First-principles data

trigonal CuInSe<sub>2</sub> (P3m1) by DFT-PBE (remark: doubtful) => Hill-averaged shear modulus G<sub>H</sub> 17.60 GPa, Hill-averaged Young's modulus 47.16 GPa, elastic modulus C<sub>11</sub> 76.99 GPa, elastic modulus C<sub>12</sub> 42.36 GPa, elastic modulus C<sub>13</sub> 27.66 GPa, elastic modulus C<sub>33</sub> 91.32 GPa [expt.: CuInSe2 (I-42d): shear modulus 21.81 GPa (polycrystal, 295 K, from pulse-echo speeds of sound); CuInSe2 (chalcopyrite, I-42d): Young's modulus 68.8 GPa (ultrasound)]
tetragonal Cu<sub>2</sub>ZnHfSe<sub>4</sub> (I-4), uniaxial strain ε = +1% along [001] by DFT-PBEsol => harmonic mean of the directional hole effective masses 0.654 m_e, E<sub>strain</sub> 0.241 meV per atom, uniaxial stress (tension positive) 0.365 GPa
vacancy-ordered double perovskite Cs<sub>2</sub>SnCl<sub>6</sub> (Fm-3m) by r2SCAN+SOC (remark: doubtful) => harmonic mean of the directional hole effective masses 1.954 m_e
monoclinic MoCrSb<sub>4</sub> (P2/m) by DFT-PBEsol => cell parameter a 6.074 angstrom, b lattice parameter 3.220 angstrom, c 6.899 angstrom, density 7.815 g/cm3, average nearest-neighbor distance 2.684 angstrom, lattice angle β of the conventional cell 90.29 deg
rhombohedral CuCNSe (R3m), fixed CuCNS cell by B3LYP => calculated direct band gap 3.663 eV
hexagonal La<sub>2</sub>O<sub>2</sub>S by RPBE => V/N 21 Å³ per atom [expt.: volume 19.70 Å³/atom (diffraction)]
rhombohedral InGaO<sub>3</sub> (R32) by DFT (LDA) => enthalpy of formation -1.9 eV atom⁻¹
trigonal VMoCSi (P3m1) by DFT-PBEsol => V/N 12 Å³ per atom
rock-salt NbC by PET-MAD-S 1.6 (machine-learned potential) => V/N 11 Å³ per atom [expt.: volume 11.16 Å³/atom (diffraction)]
cubic Dy<sub>3</sub>AlN (Pm-3m) by DFT-PBE => D(E) averaged from about 0.2 eV below to about 0.2 eV above E<sub>F</sub> 3.522 states/eV per atom, near-E<sub>F</sub> spin polarization -86.85 %, maximum spin magnetic moment on a single atom 5.281 μB
NiAs-type VS by DFT-r2SCAN => enthalpy of formation -1.0 eV atom⁻¹ [expt.: formation enthalpy -188 kJ/mol (B8, 298 K)]
tetragonal PbTiO3 (P4mm) by DFT-PBEsol => harmonic mean of the directional hole effective masses 0.468 m_e